cuprous aluminate (R3m); MACE-MPA-0 (machine-learned potential); atomic volume 11.6 Å3/atom; vs measured: CuAlO2 (R-3m): volume 10.04 Å³/atom (diffraction)
LiLa₂NbO₆ (P2₁/c); DFT-r2SCAN; atomic volume 12.9 Å3/atom
AlBN₂ (C2/m); rev-vdW-DF2; atomic volume 10.9 Å3/atom
Co2AgS4 (Fd-3m), at 5 GPa; PET-OMAD-S (machine-learned potential); atomic volume 15.2 Å3/atom
NbGaF₃ (Pm3̄m); DFT-PBEsol; atomic volume 14.8 Å3/atom
BaSrCl₄ (P4/mmm); PET-MAD-S 1.6 (machine-learned potential); atomic volume 30.6 Å3/atom
strontium molybdate (I4₁/a), P = 16 GPa; DFT-PBEsol; atomic volume 12.3 Å3/atom; vs measured: SrMoO4 (I41/a) at ambient pressure: volume 14.71 Å³/atom (diffraction)
GeSi₁₀C₅ (P3m1), P = 16 GPa; DFT-r2SCAN; atomic volume 11.5 Å3/atom
C₂Cl₄N₃P (Cmcm), P = 1 GPa; DFT (LDA); atomic volume 16.1 Å3/atom
KH₂PO₃S (Cm), +2% isotropic strain within the (001) plane; DFT-PBEsol; atomic volume 14.6 Å3/atom; vs measured: unstrained KH2PO3S (Cm): volume 14.40 Å³/atom (293 K, diffraction)
AgIr2Cu21 (P2/m); DFT-PBEsol; atomic volume 11.8 Å3/atom
lithium aluminum oxide (P6₃/mmc); DFT-PBEsol; atomic volume 9.8 Å3/atom; vs measured: LiAlO2 (P41212): volume 10.52 Å³/atom (diffraction)
beta-MgMoO4 (C2/m), -1.5% biaxial strain in the (001) plane; DFT-PBEsol; atomic volume 13.1 Å3/atom; vs measured: unstrained MgMoO4 (C2/m): volume 13.23 Å³/atom (293 K, diffraction)
ZrVCu2Ga4 (P4mm), +1.5% uniaxial strain along [100]; DFT-HSE06; atomic volume 15.4 Å3/atom
K₅AgO₂Se (P4/mmm); PET-OMat-S+D3(BJ) (machine-learned potential); atomic volume 28.2 Å3/atom
BePbHgSe₃ (Cm); DFT-PBEsol; atomic volume 26.4 Å3/atom